Comparing methods with experiment: formation energy

Th3P4 (I-43d). Calculations give -1.638 eV/atom with r2SCAN+rVV10, -1.63 eV/atom with r²SCAN and -1.642 eV/atom with HSE06. Experiment gives -273 kcal/mol, or -1.691 eV/atom (formation enthalpy, single crystal, 298 K), -1195.1 kJ/mol, or -1.7695 eV/atom (formation enthalpy, 298 K, relative to white phosphorus) and -1140.2 kJ/mol, or -1.6882 eV/atom (formation enthalpy, 298 K).

CaCl2-type CaBr2. Calculations give -2.221 eV/atom with HSE06, -2.086 eV/atom with revPBE+D3, -2.049 eV/atom with PBE, -2.236 eV/atom with PBE0, -2.198 eV/atom with vdW-DF2, -2.347 eV/atom with r2SCANh, -2.058 eV/atom with LDA and -2.123 eV/atom with BEEF-vdW. In the lab it is -682.8 kJ/mol, or -2.359 eV/atom (formation enthalpy).

MnBr2 (P-3m1). Calculations give -1.282 eV/atom with LAK, -1.345 eV/atom with PBE0, -1.333 eV/atom with HSE06, -1.368 eV/atom with r2SCANh, -1.151 eV/atom with SCAN, -0.517 eV/atom with LDA, -0.792 eV/atom with PBE and -0.787 eV/atom with optB86b-vdW. Experiment gives -384.9 kJ/mol, or -1.33 eV/atom (formation enthalpy, hexagonal, 298 K), -379 kJ/mol, or -1.31 eV/atom (formation enthalpy, trigonal, 298 K) and -96 kcal/mol, or -1.39 eV/atom (formation enthalpy, 298 K).

N2H2O2 (C2/c). Calculations give -0.301 eV/atom with rev-vdW-DF2. In the lab it is -89.5 kJ/mol, or -0.155 eV/atom (formation enthalpy, solid, single crystal, 298 K, nitramide).

Li3AsO4 (Pmn21). Calculations give -2.087 eV/atom with r²SCAN, -1.987 eV/atom with PBEsol, -2.123 eV/atom with MACE-MPA-0+D3(BJ) (machine-learned potential), -2.011 eV/atom with PBE0, -1.946 eV/atom with PBE, -2.004 eV/atom with HSE06, -2.099 eV/atom with r2SCANh and -2.118 eV/atom with r2SCAN+rVV10. Experiment gives -1623.4 kJ/mol, or -2.1032 eV/atom (formation enthalpy, orthorhombic, 298 K), -1702 kJ/mol, or -2.205 eV/atom (formation enthalpy, 298 K, Barin's thermochemical tables) and -1702.4 kJ/mol, or -2.2055 eV/atom (formation enthalpy, 298 K).

phase A (Mg7Si2O8(OH)6). Calculations give -2.456 eV/atom with r²SCAN. Experiment gives -7114.6 kJ/mol, or -2.5427 eV/atom (formation enthalpy, phase A, 298 K, drop solution calorimetry), -6935 kJ/mol, or -2.478 eV/atom (formation enthalpy, phase A, 298 K, drop-solution calorimetry) and -7130 kJ/mol, or -2.5481 eV/atom (formation enthalpy, phase A, 298 K).

B1 ZrN. Calculations give -1.941 eV/atom with r²SCAN, -1.664 eV/atom with BEEF-vdW, -1.764 eV/atom with PBE, -1.85 eV/atom with HSE06, -1.833 eV/atom with PBE0, -2.012 eV/atom with r2SCAN+D3, -1.969 eV/atom with PBEsol and -2.195 eV/atom with LDA. In the lab it is -365.5 kJ/mol, or -1.894 eV/atom (formation enthalpy, B1) and -366 kJ/mol, or -1.9 eV/atom (formation enthalpy, cubic).

Sr(NH2)2 (I41/amd). Calculations give -0.632 eV/atom with PET-MAD-S 1.6 (machine-learned potential), -0.644 eV/atom with r²SCAN, -0.61 eV/atom with optPBE-vdW, -0.648 eV/atom with PBEsol, -0.645 eV/atom with SevenNet-0 (machine-learned potential) and -0.626 eV/atom with HSE06. Experiment gives -83.2 kcal/mol, or -0.515 eV/atom (formation enthalpy, 298 K).